Simulation summary

Task: estimate the GGA-PBE result for Pb3Mg3Sb2WO14 (P321).
Answer: D_calc 6.102 g cm⁻³, mean distance to the closest neighbouring atom 1.975 Å, a 8.917 Å, cell parameter along the c axis 5.319 Å and average Mg-site bond length (4 nearest neighbors) 1.986 Å

Q: What does GGA-PBE give for a nanosheet of InGaSSe (+1.5% biaxial strain in its plane)?
A: The lowest q = 0 optical phonon frequency ν_opt (minus sign if imaginary) is 50.64 cm-1.

Q: What does GGA-PBE give for monoclinic In₃Li₅O₄ (Pm) (at 4 GPa)?
A: The volume per atom is 13.7 Å³ per atom.

Q: What does GW (G0W0@PBE) give for anatase (TiO₂)?
A: The calculated bandgap is 3.61 eV.
When it is measured, the band gap is 3.2 eV (anatase).

Task: estimate the GGA-PBE result for cubic PdFe (Pm3̄m) (remark: not the ground state).
Answer: density of states N(E) averaged over approximately E_F ± 0.2 eV 1.454 states/eV per atom, mean Fermi velocity ⟨v_F⟩ 2.812 10⁵ m/s, spin polarization ratio near the Fermi energy -82.32 % and largest local magnetic moment (spin contribution) 3.051 μB
When PdFe (CuAu (L1_0) type, ordered, P4/mmm) is measured, the ordered moment is 2.9 μB (for Fe, extrapolated to 0 K, neutron diffraction and magnetization).

Task: estimate the LDA result for a nanosheet of GeIn₂STe₃.
Answer: density of states N(E) averaged over approximately E_F ± 0.2 eV 0.287 states/eV per atom

Q: What does PBE+U give for triclinic Rb₆FeGe₂O₈ (P1̄)?
A: The largest local magnetic moment (spin contribution) is 3.720 μB.

Q: What does GGA-PBE give for PtCu5 (P-3m1)?
A: The density of states N(E) averaged over approximately E_F ± 0.2 eV is 0.334 states/eV per atom.